formula; space group; system; expt.; method; remark; result
Bi2S2Se; R3m, no. 160; -; -; PET-OMAD-S+D3(BJ) (machine-learned potential); without LO-TO splitting; highest Γ-point phonon frequency 254 cm⁻¹
tristrontium dibismuthide; R-3, no. 148; -; -; PBEsol; -; "elastic modulus C44 16.73 GPa; Hill-averaged Poisson ratio 0.251; vL (polycrystal) 2.981 km s⁻¹; polycrystalline shear wave velocity 1.718 km s⁻¹; Debye temperature from elastic constants 167.6 K"
Pu2SOF2; P-4m2, no. 115; -; -; PBEsol; doubtful; "D(E) averaged from about 0.2 eV below to about 0.2 eV above EF 1.771 states/eV per atom; spin polarisation near the Fermi level 100 %"
nickel monoaluminide; R-3m, no. 166; -; NiAl (CsCl type, Pm-3m): formation enthalpy = -28.3 kcal/mol (298 K); r²SCAN; -; formation energy -0.42 eV atom⁻¹
Rb2CdGeO4; I-4; -; -; PBEsol; -; volume 17.7 Å^3/atom
Cu3Se2; R32, no. 155; -; -; PBEsol; without LO-TO splitting; highest Γ-point phonon frequency 217 cm⁻¹
Ge5Si7C4; Pm; +1% uniaxial strain along [001]; -; MACE-MPA-0 (machine-learned potential); -; "elastic strain energy 0.500 meV per atom; σ (uniaxial, tension positive) 1.027 GPa"
Ni3CaSi2; P6/mmm, no. 191; -; -; BLYP; -; bulk modulus K 118 GPa
C10H8N6; P2_1, no. 4; at 1 GPa; -; r²SCAN+D3(BJ); doubtful: two programs disagree under rVV10; hole conductivity effective mass (directional harmonic mean) 7.113 m₀
IrZrSb; P-62m, no. 189; -; -; PBEsol; -; "VRH shear modulus G 50.60 GPa; Young's modulus (Voigt–Reuss–Hill average) 138.1 GPa; elastic modulus C11 237.9 GPa; elastic modulus C12 172.2 GPa; elastic modulus C13 120.7 GPa; elastic modulus C33 232.2 GPa"
AlIn5Sb6; C222, no. 21; -; -; r²SCAN; -; volume 34.2 Å^3/atom
Ga3Hf2; Cmcm, no. 63; -0.75% uniaxial strain along [010]; -; PBEsol; -; "unit cell dimension a 3.347 Å; b lattice parameter 25.00 Å; c 4.159 Å; ρ 10.81 g/cc; avg. NN distance rNN 2.600 Å; minimum first-shell distance around Hf 2.770 Å"
AuScBaTe3; Cmcm, no. 63; -0.8% biaxial strain in the (001) plane; -; r²SCAN; -; computed electronic band gap 0.55 eV
Cu2Sn3GeTe6; C2/m; -; -; PET-OMAD-S (machine-learned potential); -; formation energy -0.13 eV atom⁻¹
VAg2PO6; C2/m, no. 12; -1% biaxial strain in the (100) plane; unstrained VAg2PO6 (C2/m): volume = 12.33 Å³/atom (diffraction); PBEsol; -; volume 12.1 Å^3/atom
BiIn3Ag8; R3m, no. 160; -; -; LDA; doubtful: it includes the strain energy of another functional's geometry; formation energy 0.04 eV atom⁻¹
Ni6Pd2CoFe3; P4mm, no. 99; -; -; TM; -; net spin moment 1.27 μ_B/atom
AgY2Mg; Amm2, no. 38; -; -; HSE06; -; computed electronic band gap 0.00 eV
MoTa4Zr; Amm2, no. 38; -3% biaxial strain in the (010) plane; -; WC; -; D(E) averaged from about 0.2 eV below to about 0.2 eV above EF 1.324 states/eV per atom
CdAsI; P21/m; -; -; r²SCAN+D3(BJ); -; volume 33.8 Å^3/atom
IrCoAl2; P4/mmm; +2% biaxial strain in the (001) plane; -; r²SCAN; -; net spin moment 0.11 μ_B/atom
ZrScMg; I4mm, no. 107; -; -; LDA; -; volume 21.8 Å^3/atom
Co3W; P4/mmm, no. 123; -; -; vdW-DF2; -; formation energy 0.07 eV atom⁻¹
NbZr2Hf2S10; P3m1, no. 156; at 1 GPa; -; rev-vdW-DF2; -; volume 21.0 Å^3/atom